| Formula | Space group | Case | Method | Remark | Result | expt. |
|---|---|---|---|---|---|---|
| BaCuSi | P-6m2 | - | r²SCAN | - | unit-cell parameter a 4.154 Å; c-axis lattice parameter 5.041 Å; crystal density 5.047 g cm⁻³; mean nearest-neighbor separation 2.759 Å | - |
| SnBrI3 | P21 | under 4 GPa pressure | LDA | - | cell volume per atom 32.6 Å³/atom | - |
| Zn3S2Se | R3m | +4.5% biaxial strain in the (0001) plane, other dimensions held | r²SCAN | - | strain energy per atom 40.45 meV/atom; mean in-plane stress σ_∥ (positive = tensile) 6.437 GPa | - |
| Ba3SrNb2O9 | P-3m1 | - | HSE06 | - | softest optical mode frequency at q = 0 (negative if unstable) -86.60 cm^-1 | - |
| SrLiZn | P4/nmm | using the SrMgZn cell parameters | WC | - | density of electronic states g(E) within roughly 0.2 eV on either side of the Fermi level 0.827 states/eV per atom | - |
| MgSiO3 | C2/m | +1.6% biaxial strain in the (001) plane | r²SCAN | - | unit-cell parameter a 12.70 Å; lattice constant b 2.938 Å; c-axis lattice parameter 5.562 Å; crystal density 3.268 g cm⁻³; mean nearest-neighbor separation 1.702 Å; min. O–1NN distance 1.593 Å | unstrained MgSiO3 (enstatite, Pbca): density 3.18 g/cm³ |
| CaPt3Si | I4mm | - | PET-OMat-S (machine-learned potential) | - | enthalpy of formation -0.94 eV atom⁻¹ | - |
| Ca2NiRh | Immm | - | LDA | - | cell volume per atom 17.7 Å³/atom | - |
| BaLu2Ag3 | P4/mmm | - | PET-OMat-S (machine-learned potential) | without LO-TO splitting | top zone-centre optical mode 108 cm^-1 | - |
| zinc aluminate spinel | - | -2.25% strain applied along the [110] axis | r²SCAN | without LO-TO splitting | top zone-centre optical mode 791 cm^-1 | unstrained ZnAl2O4 (Fd-3m): highest zone-centre phonon 758 cm⁻¹ (single crystal, Raman) |
| CoC2N2S2 | P-1 | - | vdW-DF-C09 | doubtful: it includes the strain energy of another functional's geometry | enthalpy of formation 0.14 eV atom⁻¹ | CoC2N2S2 (C2/m): formation enthalpy 24.2 kcal/mol (298 K, thiocyanate) |
| RbLaSnBr6 | P312 | +2% biaxial strain in (11-20), no Poisson relaxation | r²SCAN | - | mean nearest-neighbor separation 3.027 Å; min. Sn–1NN distance 2.986 Å; longest Sn–X distance (X = first-shell neighbor) 3.017 Å | - |